Calculated properties

Compound  Space group  Case  measured  Theory  Remark  Result
rhombohedral ferric bromide (FeBr3)  R-3, #148  -  -  HSE03  -  calculated band gap 2.11 eV
tetragonal AuZn2  I4/mmm, #139  -  -  PET-OMAD-S (machine-learned potential)  -  volume per atom 14.9 Å³ per atom
tetragonal PbSi5N8  I-4, #82  -  -  GFN1-xTB (tight binding)  -  elastic Debye temperature θ_D 612.8 K
L10 PtZn  P4/mmm  +1% biaxial strain in the (001) plane  unstrained PtZn (P4/mmm): a = 2.864, c = 3.51 Å (diffraction)  PBE  -  lattice parameter a 2.906 Å; lattice parameter c 3.478 Å; D_calc 14.73 g/cm^3; mean nearest-neighbour (NN) spacing 2.692 Å; smallest first-neighbour distance of platinum 2.692 Å; longest Pt–neighbour distance in the first coordination sphere 2.906 Å
rhombohedral WMoN  R3m, #160  P = 1.5 GPa  -  PBEsol  -  DOS near E_F (about ±0.2 eV) 0.545 states/eV per atom; ⟨v_F⟩ 4.067 10⁵ m/s
trigonal HfTa2C3  P-3m1, #164  -  -  revPBE  -  DOS near E_F (about ±0.4 eV) 0.283 states/eV per atom
VSnS2Se2  -  sheet  -  WC  -  DOS near E_F (about ±0.2 eV) 0.438 states/eV per atom; spin polarisation near the Fermi level 22.32 %
trigonal LiAgMnF6  P-3, #147  -  -  PBE+U  -  volume per atom 13.2 Å³ per atom
rhombohedral La2RuAlO6  R-3, #148  -1.5% strain applied along the [0001] axis  -  SevenNet-l3i5 (machine-learned potential)  -  strain-induced change in total energy 1.257 meV atom⁻¹; axial stress under uniaxial loading (tensile positive) -2.261 GPa
rhombohedral Li5Cl4Br  R-3m, #166  -  -  PET-OMat-S (machine-learned potential)  -  elastic stiffness c44 17.21 GPa; Poisson's ratio (Hill) 0.237; longitudinal sound speed in the polycrystalline material 4.803 km/s; transverse sound velocity v_t of the polycrystalline aggregate 2.820 km/s; elastic Debye temperature θ_D 356.6 K
orthorhombic Sr2HfTiO6  Amm2, #38  -  -  PBEsol  -  heat of formation -3.37 eV per atom
orthorhombic aluminium niobate (AlNbO4)  Cmmm, #65  +2% strain applied along the [001] axis  -  SevenNet-l3i5 (machine-learned potential)  without LO-TO splitting  highest optical phonon frequency at Γ 773 cm-1
orthorhombic titanium orthosilicate (TiSiO4)  Cmmm, #65  under biaxial strain of -1.5% in the (001) plane  -  LDA  -  volume per atom 8.7 Å³ per atom
orthorhombic Ga3AlN4  Amm2, #38  -  -  PBEsol  -  static ε_r 9.9
InGaAl2O6  Cm  -1% uniaxial strain along [100]  -  HSE06@PBE  -  calculated band gap 4.40 eV
hexagonal MgSnSeTe  P-6m2, #187  -  -  r2SCAN+rVV10  -  volume per atom 35.4 Å³ per atom
La2Y2N3F3  Pm  -  -  BLYP  doubtful: it includes the strain energy of another functional's geometry  heat of formation -2.57 eV per atom
monoclinic HfTiS4  P2_1/m, #11  -  -  PBE  -  electron band mass 0.46 m_e
trigonal MgZn3O4  P3m1, #156  P = 6 GPa  Mg0.25Zn0.75O (alloy, wurtzite, P63mc): band gap 3.8 eV (film, 300 K, optical absorption)  PBEsol  -  calculated band gap 1.03 eV
monoclinic Hg3Zn5S8  Pm, #6  +3% strain applied along the [010] axis  -  PET-OMAD-S (machine-learned potential)  -  strain-induced change in total energy 3.750 meV atom⁻¹; axial stress under uniaxial loading (tensile positive) 1.881 GPa
tetragonal MnFeCoNi  P4mm, #99  in the MnFePdNi lattice  unstrained MnFeCoNi (fcc, Fm-3m): saturation moment per atom 0.19 μB (as-cast, not at 0 K)  PBEsol  -  net magnetization 2.10 μB per atom
orthorhombic WTiO4  Cmmm, #65  -4.5% biaxial strain in (100), no Poisson relaxation  -  PBE  -  DOS near E_F (about ±0.2 eV) 0.561 states/eV per atom; strain-induced change in total energy 96.31 meV atom⁻¹; average in-plane normal stress (+ tensile, − compressive) -34.42 GPa
tetragonal MnCoPtNi9  P4mm, #99  -  -  MACE-MPA-0 (machine-learned potential)  without LO-TO splitting  highest optical phonon frequency at Γ 254 cm-1
monoclinic LiAg3Cl4  C2/m, #12  under biaxial strain of -1.5% in the (001) plane  -  PBE  -  lattice parameter a 12.77 Å; length of lattice vector b 3.814 Å; lattice parameter c 6.941 Å; D_calc 4.718 g/cm^3; mean nearest-neighbour (NN) spacing 2.695 Å; smallest first-neighbour distance of lithium 2.614 Å